molybdenum tetrafluoride (Fmmm) | r2SCAN+U | volume per atom 13.0 Å³/atom
Ca4CoO5 (R-3m) | r2SCAN+U+rVV10 | volume per atom 12.7 Å³/atom
Ni2AlP2 (I4/mmm) | r2SCAN meta-GGA | volume per atom 13.0 Å³/atom
V3BC (C2/m) | r2SCAN meta-GGA | volume per atom 10.1 Å³/atom
Bi2C40(CO3)3 (R3) | r2SCAN+rVV10 | volume per atom 9.7 Å³/atom
BaMn3O4 (Cm) | r2SCAN+U | volume per atom 14.3 Å³/atom
Eu3Ga4Si2 (P-62m) | r2SCAN meta-GGA | volume per atom 22.7 Å³/atom
NbAl4C4 (R3m), spin polarisation off | r2SCAN meta-GGA | volume per atom 11.3 Å³/atom
Mg2Rh4Sn3 (R-3m) | r2SCAN meta-GGA | volume per atom 17.1 Å³/atom
UNiSi3 (Cmmm), spin polarisation off | r2SCAN meta-GGA | volume per atom 15.8 Å³/atom
Cr(OH)3 (P1) | r2SCAN+rVV10 | volume per atom 7.8 Å³/atom
AcIn3 (P63/mmc) | r2SCAN meta-GGA | volume per atom 29.2 Å³/atom
double perovskite barium zinc tungstate | r2SCANh | volume per atom 13.3 Å³/atom [measured: volume = 13.37 Å³/atom (diffraction)]
KIrO3 (Cmcm) | DFT (PBE) | volume per atom 13.4 Å³/atom
RbNa2ScF6 (R3) | r2SCAN meta-GGA | volume per atom 14.9 Å³/atom
Li4PdZnGe2 (P-4m2) | r2SCAN meta-GGA | volume per atom 13.9 Å³/atom